First-principles data

BeMn2Se2Te [P3m1] by r²SCAN (remark: not the ground state; without LO-TO splitting) => highest zone-center phonon 496 cm⁻¹
Ti3Pd4 [#139] by PET-OMat-S (machine-learned potential) (remark: without LO-TO splitting) => highest zone-center phonon 246 cm⁻¹
B3AlNAs3 [#156] by PBEsol (remark: without LO-TO splitting) => highest zone-center phonon 896 cm⁻¹
MgZn2O3 [P3m1], +2.4% uniaxial strain along [11-20] by PBEsol (remark: without LO-TO splitting) => highest zone-center phonon 602 cm⁻¹
Sr2Lu2O5 [#123] by MACE-MPA-0 (machine-learned potential) (remark: without LO-TO splitting) => highest zone-center phonon 707 cm⁻¹
ordered Cd0.6Hg0.4Se0.6Te0.2S0.2 [#8] by Stillinger-Weber (force field) (remark: without LO-TO splitting) => highest zone-center phonon 337 cm⁻¹
PbHgSeTe [P3m1] by PET-MAD-S 1.6 (machine-learned potential) (remark: without LO-TO splitting) => highest zone-center phonon 164 cm⁻¹
LiNO3 [#167] by PBEsol (remark: without LO-TO splitting) => highest zone-center phonon 1410 cm⁻¹; vs experiment: highest zone-centre phonon = 1385 cm⁻¹ (single crystal, polarized Raman spectroscopy)
C6H8N2 [#14], under an applied pressure of 4.5 GPa by r2SCAN+D3(BJ) (remark: without LO-TO splitting) => highest zone-center phonon 3184 cm⁻¹
Ru3Cu7 [#8] by SevenNet-l3i5 (machine-learned potential) (remark: without LO-TO splitting) => highest zone-center phonon 237 cm⁻¹
PbH3BrClF [#62] by rVV10 (remark: without LO-TO splitting) => highest zone-center phonon 1823 cm⁻¹
B2 RuGa [Pm-3m], +0.75% biaxial strain in the (001) plane by optB88-vdW (remark: without LO-TO splitting) => highest zone-center phonon 211 cm⁻¹
Ba2Y2S5 [#46] by PET-OMAD-S (machine-learned potential) (remark: without LO-TO splitting) => highest zone-center phonon 376 cm⁻¹
TiWRu3Co3 [#115] by MACE-MPA-0 (machine-learned potential) (remark: without LO-TO splitting) => highest zone-center phonon 220 cm⁻¹
ordered Hf0.5Ti2.5Fe2Cu [#139] by MACE-MPA-0 (machine-learned potential) (remark: without LO-TO splitting) => highest zone-center phonon 268 cm⁻¹
AlHf2NbO8 [#119] by SevenNet-l3i5 (machine-learned potential) (remark: without LO-TO splitting) => highest zone-center phonon 993 cm⁻¹